First-principles data

| formula | space group | case | method | remark | result | experiment |
|---|---|---|---|---|---|---|
| L12 TiZn3 | Pm-3m | (111) surface, 11.1 Å film | optB86b-vdW | - | calculated band-gap energy 0.00 eV | - |
| Li3Pb | Fm-3m | - | DFT-PBE | - | electronic DOS in a window of about ±0.4 eV centered on the Fermi energy 0.330 states/eV per atom | - |
| ordered Hf$_{0.5}$Ti$_{0.5}$Si$_{2}$ | #38 | neutral vacancy on the Si sublattice (site 3 of 4), 30 atoms per supercell | DFT-PBE | - | average nearest-neighbor outward relaxation at the defect site -0.015 Å; largest displacement magnitude among host-lattice atoms 0.103 Å | - |
| NiSi$_{2}$ (nickel disilicide) | #225 | (111) surface, 9.4 Å thick film | DFT (LDA) | - | electronic DOS in a window of about ±0.2 eV centered on the Fermi energy 0.328 states/eV per atom | - |
| IrCoAl2 | Fm-3m | (110) surface, 8.3 Å film | RPBE | - | work function Φ 4.81 eV | - |
| MoTa$_{5}$C$_{6}$(100) surface | #12 | 9.4 Å thick film | DFT-PBEsol | - | electronic DOS in a window of about ±0.2 eV centered on the Fermi energy 0.314 states/eV per atom | - |
| 2H-tungsten telluride | #194 | two-dimensional (2D) nanosheet, 2-layer slab | DFT-HSE06 | - | ionization potential (IP) 4.97 eV | - |
| AgScBr$_{4}$ | #10 | two-dimensional (2D) nanosheet, 1L nanosheet | PBE+D3(BJ) | - | ionization potential (IP) 5.95 eV | - |
| ordered Sn$_{0.125}$Si$_{0.875}$ | #215 | B-on-Si substitution (next to 4 Si), sublattice concentration 1/28 | PET-OMAD-S (machine-learned potential) | - | substitution energy E$_{sub}$ 0.37 eV | - |
| ordered Hf$_{0.5}$Zr$_{0.5}$S$_{1.5}$Se$_{0.5}$ | #156 | neutral O in an interstitial position, pure-element reservoirs, 24-atom supercell | r2SCAN+rVV10 | doubtful: it includes the strain energy of another functional's geometry | energy of formation -1.26 eV | - |
| rutile GeO2 | P42/mnm | (001) surface, 10.2 Å film | PBE+D3(BJ) | - | ionization potential (IP) 6.94 eV | - |
| rock-salt silver(I) chloride(001) surface | #225 | 8.4 Å thick film | PBE+D3 | - | calculated band-gap energy 1.14 eV | bulk AgCl (rock-salt, Fm-3m): band gap = 3.2 eV (300 K, indirect) |
| AlGa$_{5}$P$_{6}$ | #156 | Sn-on-Ga substitution (site 3 of 5), 20% Sn doping | DFT-PBE | doubtful: the moment doesn't fit the electron count, so bands are partly filled on this k-mesh | cell spin magnetic moment 0.654 μ_B; maximum local spin moment 0.117 μ_B | - |
| ordered Sn$_{1.5}$GeSi$_{0.5}$N$_{4}$ | #6 | S-on-N substitution (site 1 of 8), 6.25% S doping | DFT-r2SCAN | - | length of lattice vector a 8.677 Å; lattice parameter b 3.184 Å; lattice parameter c 8.422 Å; mean dopant–neighbour distance over the 3 closest atoms 2.316 Å; relative change in volume per atom 4.450 % | - |
| MnP-type iridium monosilicide | - | - | DFT-PBEsol | - | length of lattice vector a 5.538 Å; lattice parameter b 3.211 Å; lattice parameter c 6.287 Å; ρ 13.09 g/cm3; mean NN distance 2.410 Å; smallest interatomic separation 2.410 Å | a = 5.546 Å (powder, on the paper's own axes), density = 13.1 g/cm³ |
| MgCaGe(110) surface | #216 | 9.6 Å thick film | PET-OMat-S (machine-learned potential) | - | E$_{surf}$ 0.66 J m⁻² | - |
| α-PbO | P4/nmm | sheet, 1 layer | PBE0@PBE | - | electron affinity (EA) 1.48 eV | - |
| ordered GaSe$_{0.5}$S$_{0.5}$ | #160 | two-dimensional (2D) nanosheet, 1L nanosheet | DFT (LDA) | doubtful | ionization potential (IP) 6.16 eV | - |
| SnSi$_{2}$Ge$_{3}$(11-20) surface | #156 | 8.1 Å film with H-terminated surfaces | DFT-PBEsol | - | calculated minimum direct energy gap 1.133 eV | - |
| ordered In$_{0.75}$Ga$_{0.25}$Se | #6 | - | PBE+D3(BJ) | - | length of lattice vector a 6.883 Å; lattice parameter b 3.965 Å; lattice parameter c 8.521 Å; ρ 5.412 g/cm3; mean NN distance 2.587 Å; lattice angle β of the conventional cell 105.6 deg | - |
| MoSeTe | #11 | two-dimensional (2D) nanosheet, 1L nanosheet | DFT (LDA) | doubtful: it includes the strain energy of another functional's geometry | ΔE$_{f}$ -0.44 eV atom⁻¹ | - |
| ordered Hf$_{0.5}$Zr$_{0.5}$Se$_{2}$ | #119 | - | WC | - | calculated energy gap between occupied and unoccupied states 0.000 eV | - |
| ordered SnS$_{0.5}$Te$_{0.5}$(11-20) surface | #166 | 8.5 Å thick film | DFT-HSE06 | - | ionization potential (IP) 4.74 eV | - |
| ReTe$_{2}$ (rhenium ditelluride) | #205 | (001) surface, 13.1 Å thick film | DFT-PBEsol | - | mean NN distance 2.638 Å; extent of the slab's atomic coordinates along the surface normal 11.30 Å; smallest interatomic separation 2.613 Å | - |
| SiC$_{4}$ | #160 | N-on-C substitution (site 8 of 8), sublattice concentration 1/32 | LAK | doubtful | cell spin magnetic moment 0.125 μ_B; maximum local spin moment 0.005 μ_B | - |
| Al$_{2}$GaSb$_{3}$(11-20) surface | #156 | 4.3 Å thick film | DFT-HSE06 | - | ionization potential (IP) 5.49 eV | - |
| Ce2BiO2 | I4/mmm | (101) surface, 3.8 Å film | DFT-PBEsol | - | net magnetic moment μ 0.21 Bohr magnetons per atom | - |
| ordered Hf$_{0.5}$Zr$_{0.5}$O$_{2}$ | #88 | neutral Li in an interstitial position, pure-element reservoirs, 24-atom supercell | r2SCAN+rVV10 | doubtful: it includes the strain energy of another functional's geometry | energy of formation 1.96 eV | - |
| alpha-platinum(IV) oxide | #164 | two-dimensional (2D) nanosheet, 1L nanosheet | DFT (LDA) | - | ionization potential (IP) 7.25 eV | - |
| TiBrCl | #129 | neutral vacancy on the Ti sublattice, 24 atoms per supercell | DFT (LDA) | - | calculated largest gap near E$_{F}$ 0.254 eV; calculated energy gap between occupied and unoccupied states 0.000 eV | - |
| YScInN3 | I4mm | (110) surface, 9.4 Å film | r2SCAN+rVV10 | - | ionization potential (IP) 3.82 eV | - |
| L12 Co$_{3}$Ta(111) surface | #221 | 6.3 Å thick film | EAM (force field) | - | E$_{surf}$ 2.08 J m⁻² | - |